* LaAuO2 (R-3m): revPBE+D3(BJ)+U average volume per atom 19.2 Å3/atom
* IrCu (P-6m2), +0.75% biaxial strain in the (0001) plane: PET-OMat-S (machine-learned potential) average volume per atom 13.6 Å3/atom
* SnSi3C2Ge2 (Pm), at 20 GPa: GFN1-xTB (tight binding) (remark: doubtful: it relaxed to a cell whose proportions differ from the given one's by over 8%) average volume per atom 13.8 Å3/atom
* TaWS3Se (P3m1): r²SCAN+D3(BJ) average volume per atom 19.3 Å3/atom
* Pb2Zn3P2O2 (I4/mmm): PET-OMat-S+D3(BJ) (machine-learned potential) average volume per atom 16.5 Å3/atom
* In3AlSbN3 (Pmm2): PET-MAD-S 1.6 (machine-learned potential) average volume per atom 17.9 Å3/atom
* Sc5TiN6 (P-3m1): GGA-PBE average volume per atom 11.1 Å3/atom
* Sr2Bi (I4/mmm): PBE+D4 average volume per atom 38.8 Å3/atom [lab value: volume 36.98 Å³/atom (diffraction)]
* CdSiSe2 (P-6m2): rev-vdW-DF2 average volume per atom 26.3 Å3/atom
* ordered Ga0.5Al0.5Sb (P3m1): RPBE average volume per atom 31.2 Å3/atom
* ScYAlN3 (Imm2): LDA average volume per atom 11.2 Å3/atom
* ordered Ta0.8Nb0.2C (R-3m), +3% biaxial strain in the (0001) plane: SevenNet-0 (machine-learned potential) average volume per atom 11.6 Å3/atom